DFT results

DFT (PBEsol) run on orthorhombic Pt-Au-Ag compound Pt₂AuAg (Pmm2, orthorhombic) finished: density of states within about 0.2 eV of the Fermi energy = 0.468 states/eV per atom, mean Fermi velocity ⟨v_F⟩ = 6.934 10⁵ m/s
PBE+U run on monoclinic cesium vanadium fluoride CsV₂F₇ (C2/c, monoclinic) finished: cell volume per atom = 16 Å^3/atom
PET-OMat-S (machine-learned potential) run on orthorhombic Ga₂Al₂P₃As (Amm2, orthorhombic) finished: heat of formation = -0.5 eV atom⁻¹
PBE+D3(BJ) run on rhombohedral GeInSbSe₄ (R3m, rhombohedral) finished: ρ_calc = 6.141 g/cm^3, average nearest-neighbour interatomic distance = 2.679 angstrom, unit-cell edge length a = 3.843 angstrom, unit-cell edge length c = 39.65 angstrom, mean In-site bond distance (CN = 3) = 2.638 angstrom
PET-OMat-S (machine-learned potential) run on orthorhombic vanadium zirconium tantalum silicide VZr₂TaSi₄ (Pmm2, orthorhombic) finished: cell volume per atom = 17 Å^3/atom
PBE+D3 run on wurtzite AlP (P63mc), at 1.5 GPa (remark: without LO-TO splitting) finished: highest optical phonon frequency at Γ = 443 cm⁻¹
DFT (PBE) run on Sc2InN3 (C2/m), C2/m order with 39% unlike pairs (remark: doubtful: it includes the strain energy of another functional's geometry) finished: energy per atom referenced to the C2/m-ordered phase with 44% unlike pairs = 0.934 meV/atom
EAM (force field) run on hexagonal titanium aluminide (P6̄m2, hexagonal) finished: lowest zone-center optical phonon frequency (negative if imaginary) = 87.19 cm⁻¹
PBE0@PBE run on Bi₃SbS₆, two-dimensional crystal (remark: doubtful) finished: VBM depth below vacuum = 6.8 eV
r2SCAN+rVV10 run on hexagonal ReSeO₆ (P6/mmm, hexagonal), at 4.5 GPa finished: calculated energy gap = 0.0 eV
PBE+D3(BJ) run on indium nitride finished: cell volume per atom = 16 Å^3/atom; vs experimental value: volume 15.39 Å³/atom (diffraction)
DFT (PBEsol) run on hexagonal ordered TiSi₀.₅Ge₀.₅ (P6̄m2, hexagonal), -1% biaxial strain in the (11-20) plane finished: mean Fermi velocity ⟨v_F⟩ = 3.108 10⁵ m/s, energy relative to the unstrained structure = 1.274 meV/atom, direction-averaged in-plane stress σ_ip (positive for tension) = -1.213 GPa